compound  space group  system  functional  remark  highest Γ-point phonon frequency [cm-1]  experiment
SrCaPt3Zn  R3m, no. 160  at 5 GPa  r2SCAN  without LO-TO splitting  242  -
LiPbIrH6  F-43m  -  HSE06  without LO-TO splitting  2046  -
HgCdSe2  Pmc21  -  r2SCAN  without LO-TO splitting  186  -
Ca2NiPd  Fm-3m, no. 225  -  PET-OMat-S (machine-learned potential)  without LO-TO splitting  213  -
CsPS2  R-3m, no. 166  -  vdW-DF-C09  without LO-TO splitting  350  -
L10 VPt  -  (100) in-plane biaxial strain of +1.5%  PET-OMat-S (machine-learned potential)  without LO-TO splitting  200  -
Nb2Ni4Al3Ge3  I4/mmm, no. 139  -  r2SCAN  without LO-TO splitting  333  -
HgAlSCl  P3m1, no. 156  -  HSE06+D3  without LO-TO splitting  603  -
Mg2MnI6  C2/m, no. 12  in the unit cell of Mg2CaI6  rVV10  without LO-TO splitting  222  -
AgCNS  Pnnm  -0.75% biaxial strain in the (001) plane  PBEsol  without LO-TO splitting  2143  unstrained AgCNS (C2/c): highest zone-centre phonon 2150 cm⁻¹ (powder, Raman)
Ti5Pd  Cmmm, no. 65  -  r2SCAN  without LO-TO splitting  277  -
MgPb2I6  C2/m, no. 12  uniaxial strain ∥ [010]: +3%  HSE06+D3(BJ)  without LO-TO splitting  224  -
monoclinic HfO2  P21/c, no. 14  +3.38% shear deformation between [001] and [010]  r2SCAN  without LO-TO splitting  774  unstrained HfO2 (monoclinic, P21/c): highest zone-centre phonon 774 cm⁻¹ (highest Raman-active mode, Raman spectroscopy)
CoNi2Cu  R-3m, no. 166  -  PBEsol  without LO-TO splitting  299  -
Ag3HfF7  Cm  -  HSE06  without LO-TO splitting  549  -
Zr4Mo4Al3Ga  Amm2, no. 38  (001) in-plane biaxial strain of -2.4%  PET-OMat-S (machine-learned potential)  without LO-TO splitting  374  -
Ca3Sn2PbTe6  C2/m  +1% biaxial strain in the (001) plane, other dimensions held  HSE06  without LO-TO splitting  160  -
SrCO3  R3m, no. 160  -  BEEF-vdW  without LO-TO splitting  1391  SrCO3 (Pnma): highest zone-centre phonon 1546 cm⁻¹ (298 K, Raman spectroscopy)
Cu3PTe4  P-43m  -  PET-OMat-S (machine-learned potential)  without LO-TO splitting  244  -
Cd3Ga3Bi3SeS2  Cm, no. 8  -  SevenNet-0 (machine-learned potential)  without LO-TO splitting  264  -
CsZn4P2As  P4/mmm, no. 123  -  r2SCAN  without LO-TO splitting  311  -
SiC  P3m1, no. 156  uniaxial strain ∥ [11-20]: +3%  PBEsol  without LO-TO splitting  912  unstrained SiC (3-layer polytype, F-43m): highest zone-centre phonon 795 cm⁻¹ (Raman)
Cu3Au-type HfIr3  -  +2.25% shear deformation between [001] and [110]  HSE06  without LO-TO splitting  184  -
La2AlGa  Amm2, no. 38  in the unit cell of La2AlSi  r2SCAN  without LO-TO splitting  293  -
CsK2Rb2F5  C2/m, no. 12  uniaxial strain ∥ [001]: -3%  PBEsol  without LO-TO splitting  243  -
BeZn4S4Se  R3m  -  PBEsol  without LO-TO splitting  582  -
RbSrMg4  F-43m  -  PET-OMAD-S (machine-learned potential)  without LO-TO splitting  210  -
TiHfS3Se  P3m1  -  r2SCAN+rVV10  without LO-TO splitting  350  -
NiGaO3  P63/mmc, no. 194  (11-20) in-plane biaxial strain of +0.5%  PBEsol  without LO-TO splitting  722  -
Ba3Mg2Zn  P4/mmm  -  PET-OMAD-S (machine-learned potential)  without LO-TO splitting  154  -
AuZn3  Pm-3m  -  r2SCAN  without LO-TO splitting  177  -
SiGe  P3m1, no. 156  at 3 GPa  PBEsol  without LO-TO splitting  420  Si0.5Ge0.5 (diamond-type random alloy, Fd-3m): highest zone-centre phonon 490 cm⁻¹ (film, 300 K, Raman scattering)